First-principles data

Task: estimate the DFT (LDA) result for the (1 0 0) orthorhombic InAl2P3 surface (#44) (5.9 Å film).
Answer: calculated energy band gap 0.54 eV

Task: estimate the DFT-PBEsol result for a (0001)-oriented film of Al2O3 (about 9 Å thick, with V for the outermost Al).
Answer: calculated energy band gap 0.00 eV

Task: estimate the DFT-PBEsol result for tetragonal WGeSi (#107).
Answer: unit-cell edge length a 3.255 Å and lattice parameter c 8.005 Å

Q: What does DFT-PBEsol give for InAlS2O (C2)?
A: The enthalpy of mixing ΔH_mix from the R32 end members InAlO3 and InAlS3 is 114.6 meV/atom.

Q: What does DFT-r2SCAN give for the (0 0 1) orthorhombic SrNiO2 surface (#63) (7.4 Å film)?
A: The CBM depth below vacuum is 2.59 eV.

Q: What does SevenNet-l3i5 (machine-learned potential) give for the (1 0 1) tetragonal CuO surface (#131) (5.0 Å film)?
A: The surface formation energy is 0.50 J/m2.

Task: estimate the DFT-PBEsol result for the (11-20) rhombohedral CdZnSeTe surface (#160) (8.6 Å film).
Answer: CBM depth below vacuum 3.99 eV

Task: estimate the DFT-PBEsol result for the Bi(Li) defect in cubic LiPt2 (#227) (25% Bi).
Answer: DOS near EF (about ±0.4 eV) 0.489 states/eV per atom

Q: What does DFT-PBEsol give for a sheet of Sb3InGa2Se6Te3 (remark: doubtful)?
A: The VBM depth below vacuum is 4.52 eV.

Task: estimate the PBE+D3(BJ) result for a two-dimensional structure of monoclinic Hf2TiSe6 (#12) (1 layer).
Answer: work function φ 5.24 eV

Q: What does DFT-PBE give for L10 FePt (P4/mmm)?
A: The DOS near EF (about ±0.2 eV) is 0.617 states/eV per atom, the avg. Fermi velocity vF is 5.213 10⁵ m/s, the spin polarisation near the Fermi level is -36.47 % and the maximum atom-resolved spin moment is 2.828 Bohr magnetons.
As measured, FePt (P4/mmm) has an ordered moment of 2.8 μB (for Fe, by neutron diffraction, on a bulk sample).

Task: estimate the PBE+D3 result for trigonal InGaSSe (#156).
Answer: calculated widest gap in the density of states around EF 0.769 eV and calculated energy gap between occupied and unoccupied states 0.769 eV

Task: estimate the PBE+D3(BJ) result for the Br(S) defect (site 1 of 2) in monoclinic WSeS (#12) (1 in 8).
Answer: unit-cell edge length a 25.82 Å, unit-cell parameter b 3.216 Å, lattice parameter c 5.565 Å, average distance from the dopant site to its 3 nearest neighbors 2.621 Å and volumetric strain based on volume per atom 0.696 %

Q: What does DFT-PBEsol give for the Cd(i)^0 defect in monoclinic MgCd3Zn4O8 (#8) (32-atom cell)?
A: The maximum atomic displacement in the host lattice is 2.181 Å.

Q: What does DFT-r2SCAN give for the (100) surface of Pt5PdSi3 (C2) (18.4 Å film)?
A: The work function φ is 5.28 eV.

Q: What does DFT-PBE give for B substituting for N (next to 3 Ti and 3 Zr) in ZrTiN2 (R-3m) (1 in 16)?
A: The energy of substitution is 2.26 eV.

Q: What does DFT (LDA) give for the (11-20) WC-type NbN surface (#187) (7.4 Å film)?
A: The work function φ is 4.33 eV.
As measured, NbN (phase not stated) has a work function of 3.92 eV.

Q: What does DFT-PBE give for the Cd(Pb)^0 defect in tetragonal PbCdPF (#129) (32-atom cell, from the pure elements) (remark: doubtful: it includes the strain energy of another functional's geometry)?
A: The defect formation energy is 0.70 eV.

Task: estimate the DFT-PBEsol result for the (1 0 0) monoclinic Mg5Se2Te3 surface (#12) (18.3 Å film).
Answer: CBM depth below vacuum 4.09 eV

Q: What does rVV10 give for the Sb(Ta) defect in trigonal Hf3TaSe7Te (#156) (1 in 4)?
A: The unit-cell edge length a is 3.803 Å, the lattice parameter c is 25.06 Å, the average distance from the dopant site to its 6 nearest neighbors is 2.811 Å and the volumetric strain based on volume per atom is 2.092 %.

Task: estimate the DFT-PBE result for the W(Hf)^0 defect in hexagonal HfWN2 (#187) (36-atom cell).
Answer: mean radial displacement of the defect's first coordination shell (positive outward) -0.080 Å and maximum atomic displacement in the host lattice 0.086 Å

Q: What does PBE+D3(BJ) give for a two-dimensional structure of tetragonal LaOI (#129) (1 layer)?
A: The formation enthalpy is -2.96 eV atom⁻¹.

Task: estimate the DFT-PBEsol result for the (001) surface of TiSiGe (P2/c) (6.3 Å film).
Answer: calculated energy band gap 0.00 eV

Q: What does optB88-vdW give for rocksalt AlAs (#225)?
A: The DOS near EF (about ±0.4 eV) is 0.358 states/eV per atom.

Q: What does MACE-MPA-0 (machine-learned potential) give for the Hf(Ti) defect in trigonal TiTaNbC3 (#156) (1 in 4)?
A: The energy of substitution is -0.21 eV.

Q: What does SevenNet-0 (machine-learned potential) give for tetragonal SrHfO3 (I4/mcm)?
A: The mean atomic volume is 13.9 A^3/atom.

Task: estimate the AM05 result for tetragonal ZrCuSi2 (#129) (remark: doubtful: it includes the strain energy of another functional's geometry).
Answer: formation enthalpy -0.63 eV atom⁻¹

Q: What does HSE06@PBE give for the (1 0 1) tetragonal BaSrCl4 surface (#123) (4.1 Å film)?
A: The VBM depth below vacuum is 8.02 eV.

Q: What does DFT-PBE give for a neutral Y vacancy in half-Heusler YPdSb (F-43m) (24-atom cell, from the pure elements)?
A: The defect formation energy is 4.14 eV.

Q: What does SCAN give for the F(O) defect (site 4 of 4) in orthorhombic Mg3ZnO4 (#25) (1 in 16) (remark: doubtful: it includes the strain energy of another functional's geometry)?
A: The energy of substitution is 1.12 eV.

Q: What does HSE06@PBE give for the (0001) Na3As-type Na3P surface (4.4 Å film) (remark: doubtful: the k-mesh, or the interpolation on it, may be too coarse)?
A: The calculated energy band gap is 1.02 eV.

Task: estimate the DFT (LDA) result for a two-dimensional structure of MoSTe.
Answer: hole effective mass mh* harmonically averaged over directions 4.039 m_0